Calculated properties

1. As₂FeO₆ (P3̄1m): r²SCAN+U shear modulus 76 GPa, tensile modulus 196 GPa
2. GeSb₆Ti₁₀ (P3̄1m): r²SCAN shear modulus 66 GPa, tensile modulus 167 GPa
3. Ta-Rh compound TaRh (Pmma): r²SCAN shear modulus 73 GPa, tensile modulus 200 GPa
4. copper magnesium oxide (CuMg₅O₆) (C2/m): r²SCAN shear modulus 110 GPa, tensile modulus 271 GPa
5. barium copper selenide (BaCu₃Se₃) (Pm3̄n): r²SCAN+rVV10 shear modulus 7 GPa, tensile modulus 21 GPa
6. Zr8Nb7MoC16 (P-1): r²SCAN shear modulus 196 GPa, tensile modulus 475 GPa
7. hafnium vanadium oxide (HfV₂O₇) (Pa3̄): r²SCAN shear modulus 34 GPa, tensile modulus 89 GPa; vs lab value: HfV2O7 (Pa-3): Young's modulus = 73 GPa (film, nanoindentation)
8. Sc8VN6 (R-3): r²SCAN+rVV10 shear modulus 75 GPa, tensile modulus 189 GPa
9. K-Pt-Sn compound K₂Pt₂Sn (Immm): r²SCAN+rVV10 shear modulus 22 GPa, tensile modulus 58 GPa
10. lanthanum zirconium oxide (La₂Zr₂O₇) (Fd3̄m): r²SCAN+rVV10 shear modulus 90 GPa, tensile modulus 231 GPa; vs lab value: shear modulus = 94.2 GPa (pyrochlore, ceramic, 298 K, fully dense value, ultrasonic pulse-echo), Young's modulus = 239 GPa (powder)
11. strontium lanthanum gallium oxide (SrLaGa₃O₇) (Cmm2): r²SCAN shear modulus 47 GPa, tensile modulus 123 GPa
12. CoHPrSb (P4/nmm): r²SCAN shear modulus 53 GPa, tensile modulus 131 GPa
13. barium bismuth arsenide (Ba₃BiAs₄) (Immm): r²SCAN+rVV10 shear modulus 20 GPa, tensile modulus 52 GPa
14. Sc5Sb2Te (Pnma): r²SCAN+rVV10 shear modulus 44 GPa, tensile modulus 111 GPa
15. aluminum silicide (Al₈Si) (I4/mmm): r²SCAN shear modulus 38 GPa, tensile modulus 99 GPa
16. MgNiO₄Si olivine: r²SCAN+U+rVV10 shear modulus 86 GPa, tensile modulus 218 GPa
17. Ba3PdSb2 (Pnma): r²SCAN+rVV10 shear modulus 18 GPa, tensile modulus 46 GPa
18. Mg2RhCu3 (R-3m): r²SCAN+rVV10 shear modulus 50 GPa, tensile modulus 132 GPa
19. strontium zinc antimonide (SrZn₂Sb₂) (P3̄m1): r²SCAN+rVV10 shear modulus 17 GPa, tensile modulus 47 GPa
20. titanium manganese cobalt boride (Ti₂MnCo₅B₂) (P4/mbm): r²SCAN shear modulus 137 GPa, tensile modulus 338 GPa
21. Sr-Rh-Sn compound Sr₃RhSn₃ (C2/m): r²SCAN+rVV10 shear modulus 23 GPa, tensile modulus 59 GPa
22. Ag2BeGeSe4 (I-4): r²SCAN shear modulus 18 GPa, tensile modulus 50 GPa
23. Mg3CrV16O36 (P1): r²SCAN+U shear modulus 42 GPa, tensile modulus 106 GPa
24. Ag2TeS3 (Cc): r²SCAN+rVV10 shear modulus 12 GPa, tensile modulus 32 GPa
25. pyrochlore Ca₂Ir₂O₇: r²SCAN+rVV10 shear modulus 89 GPa, tensile modulus 229 GPa
26. indium aluminum nitride (InAlN₂) (Pmc2₁): r²SCAN+rVV10 shear modulus 85 GPa, tensile modulus 218 GPa
27. silver cadmium antimonide (AgCdSb) (F4̄3m): r²SCAN+rVV10 shear modulus 13 GPa, tensile modulus 36 GPa
28. LaMnSb3 (Pbcm): r²SCAN+rVV10 shear modulus 38 GPa, tensile modulus 96 GPa
29. HgReO4 (P21/c): r²SCAN+rVV10 shear modulus 12 GPa, tensile modulus 31 GPa
30. Ti-In-Al compound Ti₅In₂Al (I4/mmm): r²SCAN+rVV10 shear modulus 54 GPa, tensile modulus 139 GPa
31. Ga3O3(AsO4) (R3m): r²SCAN+rVV10 shear modulus 66 GPa, tensile modulus 175 GPa
32. cubic O₃SrV: r²SCAN shear modulus 114 GPa, tensile modulus 287 GPa; vs lab value: shear modulus = 90 GPa, Young's modulus = 224 GPa